First-principles data

SnGe<sub>11</sub>Si<sub>2</sub> (R3m), at 4 gigapascals by evGW0@r2SCAN (remark: doubtful) => calculated smallest direct gap 0.767 eV
C<sub>10</sub>H<sub>14</sub>O<sub>4</sub>Pt (P-1), (001) in-plane biaxial strain of +1% by GLLB-SC => calculated smallest direct gap 4.036 eV
Na<sub>4</sub>CsH<sub>5</sub> (R-3m) by HSE06 => calculated smallest direct gap 3.175 eV
PF3 (Ama2), +0.75% biaxial strain in the (100) plane by HSE06+D3 => calculated smallest direct gap 7.520 eV, hole effective mass (harmonic mean over directions) 5.029 m_0, total energy per atom referenced to zero strain -0.282 meV/atom, average of the two in-plane principal stresses (tension taken as positive) 0.120 GPa
SrTiO<sub>3</sub> (Amm2) by HSE06 => calculated smallest direct gap 3.834 eV [lab value: SrTiO3 (cubic perovskite): smallest direct gap = 3.75 eV (Γ-Γ)]
Y<sub>2</sub>SeO<sub>6</sub> (I-42m) by r2SCAN => calculated smallest direct gap 4.507 eV
ZrTiO<sub>4</sub> (I4<sub>1</sub>md), at 3 gigapascals by HSE06 => calculated smallest direct gap 4.157 eV [lab value: ZrTiO4 (alloy, Pbcn) at ambient pressure: band gap = 3.65 eV (diffuse reflectance at room temperature)]
Cs<sub>2</sub>La<sub>2</sub>TeSe<sub>3</sub> (P3m1) by GW (G0W0@HSE06) => calculated smallest direct gap 3.389 eV
C8H4Cr2O8P2 (Cmce) by HSE06 => calculated smallest direct gap 3.143 eV
W3MoS8 (Imm2), at 2 GPa by r2SCAN+rVV10 => calculated smallest direct gap 1.703 eV [lab value: Mo0.25W0.75S2 (alloy, P63/mmc): band gap = 2.27 eV (1 layer, 300 K, scanning tunnelling spectroscopy)]
InAl<sub>3</sub>P<sub>3</sub>As (Pmm2) by PBEsol0 => calculated smallest direct gap 2.879 eV
C<sub>28</sub>H<sub>18</sub>N<sub>2</sub>O<sub>2</sub> (P2<sub>1</sub>/c), at 3 gigapascals by HSE06+D3(BJ) => calculated smallest direct gap 0.772 eV [lab value: C28H18N2O2 (P21/c): optical gap = 1.7 eV (film, UV-vis absorption edge)]